Zr3Ti2Ga3 (P63/mcm): theory against experiment

### Volume
| source | value | notes |
|---|---|---|
| GGA-PBE | 18.79 Å³/atom | calculated |
| r2SCAN+rVV10 | 18.51 Å³/atom | calculated |
| r²SCAN | 18.68 Å³/atom | calculated |
| measured | 18.94 Å³/atom | diffraction |